β-Ge3N4, (0001) biaxial strain, ε∥ = +1.5%, ε⊥ = 0 | PBEsol | static dielectric constant: 10 [experiment: Ge3N4 (phase not stated): static permittivity 6.5 (film)]
1:2 ordered perovskite Ba3MgNb2O9, external pressure of 2.5 GPa | r2SCAN | lattice constant a: 5.750 Å | lattice constant c: 7.056 Å | density: 6.297 g/cm³ | mean distance to the nearest neighbour: 2.156 Å | shortest distance from O to its first shell of neighbours: 1.921 Å | longest distance from O to its first shell of neighbours: 2.098 Å [experiment: Ba3MgNb2O9 (1:2 ordered hexagonal perovskite, P-3m1) at ambient pressure: density 6.236 g/cm³ (theoretical density from lattice parameters); Ba3MgNb2O9 (hexagonal perovskite, P-3m1) at ambient pressure: a = 5.77, c = 7.08 Å (ceramic, X-ray diffraction)]
Ti2CuAl (P4/mmm), +1% biaxial strain in the (001) plane | r2SCAN | density of states within about 0.2 eV of the Fermi level: 0.937 states/eV per atom
S2Se2SnTi (#156) | LDA | lowest optical phonon at the zone centre (negative if imaginary): 29.28 cm⁻¹
copper telluride (CuTe), two-dimensional crystal | PBEsol | density of states within about 0.2 eV of the Fermi level: 0.318 states/eV per atom
Nb2VN3 (Immm), at 1.5 GPa | PET-OMat-S (machine-learned potential) | volume: 10 Å³/atom
Co-Pd-Ni compound Co2PdNi2 (#166), (0001) biaxial strain, ε∥ = +2%, ε⊥ = 0 | SevenNet-l3i5 (machine-learned potential) | energy relative to the unstrained cell: 12.51 meV/atom | mean in-plane stress, positive in tension: 7.993 GPa
strontium oxide (SrO) (#129) | PBEsol+D3(BJ) | electron effective mass: 0.37 m_e [experiment: SrO (Fm-3m): electron mass 0.77 m_e (polaron, Hall mobility)]
niobium oxide (Nb2O5) (#139) | PBE | volume: 19 Å³/atom [experiment: Nb2O5 (C2/c): volume 11.91 Å³/atom (diffraction)]
Rh-Co compound RhCo (#166), +1.6% [0001] uniaxial strain | PBEsol | density of states within about 0.2 eV of the Fermi level: 1.504 states/eV per atom | mean Fermi velocity: 3.544 10⁵ m/s | spin polarisation near the Fermi level: -20.34 % | largest spin moment on one atom: 1.766 μB | energy relative to the unstrained cell: 3.495 meV/atom | uniaxial stress, positive in tension: 6.107 GPa
γ-InSe (#160) | LDA | volume: 28 Å³/atom
C4Hf3NSc2 (#160) | MACE-MPA-0 (machine-learned potential) (remark: without LO-TO splitting) | highest zone-center phonon: 642 cm-1